r2SCAN+rVV10 predicts that copper silver sulfide (No. 63) has a volume of 17.8 Å³ per atom. Experimentally, it has a volume of 18.00 Å³/atom (diffraction). r2SCAN+U gives BeCoO2 (I-42d) a net moment of 0.00 μB per atom. r2SCAN+rVV10 gives AgHgOI (No. 51) a density of 7.79 g/cm³ and a cohesive energy of 2.34 eV/atom. r2SCAN+rVV10 gives Cs4FeSe2I2 (No. 71) a calculated band gap of 1.76 eV. r2SCAN meta-GGA gives Hf2Nb3BC4 (No. 63) a volume of 11.8 Å³ per atom. DFT (PBE) gives LaMnGe3 (No. 194) a calculated band gap of 0.00 eV. r2SCAN+rVV10 gives Ba2BiF (No. 63) a density of 6.02 g/cm³, an energy above competing phases of 6 meV/atom and a cohesive energy of 4.31 eV/atom. r2SCAN+U gives Sr3CrO5 (I4cm) an energy of formation of -2.83 eV per atom. r2SCAN+rVV10 gives LaRuI (No. 164) a largest atomic moment of 0.49 μB, a magnetisation of 0.06 T, a size of the spin polarisation at Fermi level of 33 % and a lead of parallel spins over the best other order of 0.0 meV per magnetic atom. HSE06+D3 gives Bi2NbO5Cl (No. 8) an energy of formation of -1.81 eV per atom. r2SCAN+D4 predicts that bismuth oxyselenide (No. 148) has a volume of 21.0 Å³ per atom. In the lab, Bi2O2Se (I4/mmm) shows a volume of 18.49 Å³/atom (diffraction). r2SCAN meta-GGA predicts that Rb2YbF4 (No. 64) has a volume of 20.7 Å³ per atom. HSE06 hybrid DFT gives RbPbLuF6 (No. 174) a calculated least direct gap of 6.15 eV. DFT (PBE) gives TiMoB2 (No. 38) an energy of formation of -0.82 eV per atom. HSE06 hybrid DFT gives K2SnSe3 (No. 2) a net moment of 0.00 μB per atom. DD-r2SCANH gives KSiBO4 (No. 82) a calculated band gap of 9.59 eV.